Computed values

1. tetragonal WO₃ (space group P4/ncc, no. 130), biaxial ε∥ = +1%, (001) plane: HSE06 (remark: doubtful) average volume per atom 14 Å³ per atom [experiment: unstrained WO3 (P4/ncc): volume = 13.74 Å³/atom (diffraction)]
2. Sn₂TiTe₆ (space group C2/m, no. 12): r2SCAN+rVV10 DOS near EF (about ±0.2 eV) 0.430 states/eV per atom, VRH shear modulus G 12.43 GPa, E_VRH 32.48 GPa, ν_VRH 0.306
3. SnPb₃CGe₃ (space group P3m1, no. 156): HSE06 theoretical band-gap energy 0.0 eV
4. Zr₃MoRh₂ (space group P4/mmm, no. 123): mBEEF DOS near EF (about ±0.2 eV) 0.622 states/eV per atom
5. MgSe (space group Cmc21): r2SCAN one-third of the trace of the high-frequency dielectric tensor 4.235, isotropically averaged refractive index n(λ → ∞) 2.058 [experiment: MgSe (phase not stated): refractive index = 2.44 (at 589 nm); MgSe (rock-salt, Fm-3m): electronic permittivity = 5.95]
6. InAlP₂ (space group P4̄m2, no. 115), biaxial ε∥ = +1%, (001) plane: PBEsol lowest zone-center optical phonon frequency (negative if imaginary) 97.71 cm^-1, direction-averaged lattice contribution to the thermal conductivity at 300 K 34.20 W/(m·K), phonon thermal conductivity perpendicular to the c-axis at 300 K 37.87 W/(m·K), lattice thermal conductivity parallel to c (300 K) 26.87 W/(m·K), directionally averaged lattice thermal conductivity at 300 K without isotope scattering 34.28 W/(m·K)
7. MnIn (space group P6/mmm, no. 191), +2% [112̄0] uniaxial strain, lateral dimensions fixed: LDA theoretical band-gap energy 0.0 eV
8. NaLiTe (space group P6̄2m, no. 189): PBEsol+D3 (remark: doubtful: it includes the strain energy of another functional's geometry) ΔHf -1.0 eV per atom
9. Y2Co2Cu (space group Immm), on the lattice of Y2Ir2Cu: HSEsol magnetic moment per atom 0.4 μB/atom
10. Sn₅Pb₃O₁₂ (space group P1, no. 1): PBEsol theoretical band-gap energy 0.4 eV
11. Pt₄Si₃Ge (space group R3m, no. 160): PBEsol (remark: doubtful) DOS near EF (about ±0.2 eV) 0.194 states/eV per atom
12. Ti2Co3Al (space group P4/mmm): PET-OMat-S (machine-learned potential) average volume per atom 13 Å³ per atom
13. Lu2BiSbO6 (space group R3), +0.5% biaxial strain in the (0001) plane: PBEsol strain-induced change in total energy 0.379 meV per atom, avg. in-plane stress (+ = tension) 0.769 GPa
14. VRh₂Ga (space group P4/mmm, no. 123): r2SCAN ΔHf -0.6 eV per atom
15. Ga₆P₄AsSb (space group P3m1, no. 156): r2SCAN (remark: without LO-TO splitting) highest-frequency Γ mode without LO–TO splitting 373 cm^-1
16. GeSi₃ (space group R3̄, no. 148), biaxial ε∥ = -0.5%, (0001) plane: PET-OMAD-S (machine-learned potential) strain-induced change in total energy 0.346 meV per atom, avg. in-plane stress (+ = tension) -0.611 GPa
17. Sr2AgAuO4 (space group C2/m): TM ΔHf -1.5 eV per atom
18. LiHg₂TlSe₄ (space group I4̄2m, no. 121): HISS conduction-band effective mass 0.11 m_0
19. PdCu₃ (space group Pmm2, no. 25): PBEsol DOS near EF (about ±0.2 eV) 0.328 states/eV per atom, average Fermi velocity 6.987 10⁵ m/s, isotropically averaged Drude plasma energy 6.479 eV, bulk resistivity × MFP, directional mean 9.121 10⁻¹⁶ Ω m²
20. InAl4SbAs4 (space group Imm2), +1.5% biaxial strain in the (001) plane: PET-OMat-S (machine-learned potential) strain-induced change in total energy 3.133 meV per atom, avg. in-plane stress (+ = tension) 1.275 GPa
21. Ta4WC2N3 (space group P3m1): PBEsol lowest zone-center optical phonon frequency (negative if imaginary) 83.47 cm^-1, e-ph resistivity at 300 K (I ∥ ab) 15.91 micro-ohm cm, ρph(300 K) along c 404.6 micro-ohm cm, λ 0.219, electron mean free path at 300 K 9.568 nm
22. LaScAl₂ (space group P4/mmm, no. 123): LDA (remark: doubtful: it includes the strain energy of another functional's geometry) ΔHf -0.4 eV per atom
23. CaPbHf₂O₆ (space group Imm2, no. 44): SG4 theoretical band-gap energy 3.3 eV
24. CdAu₂F₈ (space group C2/m, no. 12), in the MgAu₂F₈ lattice: rVV10 lowest zone-center optical phonon frequency (negative if imaginary) -58.57 cm^-1
25. La2PtZnN (space group P4/mmm): HSE06 ΔHf -0.9 eV per atom
26. PbCdSe₂ (space group R3m, no. 160), in the PbHgSe₂ lattice: r2SCAN+rVV10 theoretical direct gap Eg,dir 1.449 eV
27. SrPbSSe (space group R3m): PBEsol lowest zone-center optical phonon frequency (negative if imaginary) 58.84 cm^-1, one-third of the trace of the high-frequency dielectric tensor 8.030, direction-averaged lattice contribution to the thermal conductivity at 300 K 1.736 W/(m·K), phonon thermal conductivity perpendicular to the c-axis at 300 K 1.713 W/(m·K), lattice thermal conductivity parallel to c (300 K) 1.783 W/(m·K), directionally averaged lattice thermal conductivity at 300 K without isotope scattering 1.743 W/(m·K)
28. Ni₅Al (space group Cmmm, no. 65): PBEsol+DMFT long-time d-shell moment in the paramagnet (maximum over sites) 0.184 μ_B, maximum short-time (τ = 0) d-shell moment 1.020 μ_B, quasiparticle mass enhancement factor m*/mb 1.827
29. Nb₆TaZn (space group I4/mmm, no. 139): r2SCAN DOS near EF (about ±0.2 eV) 1.154 states/eV per atom
30. LuScO₂ (space group R3̄m, no. 166): r2SCAN (remark: without LO-TO splitting) highest-frequency Γ mode without LO–TO splitting 651 cm^-1
31. Sr2SeTe (space group P4/mmm): PET-OMat-S (machine-learned potential) average volume per atom 35 Å³ per atom
32. SrLa₂Hg₃ (space group P4/mmm, no. 123): HSE06 DOS near EF (about ±0.2 eV) 0.772 states/eV per atom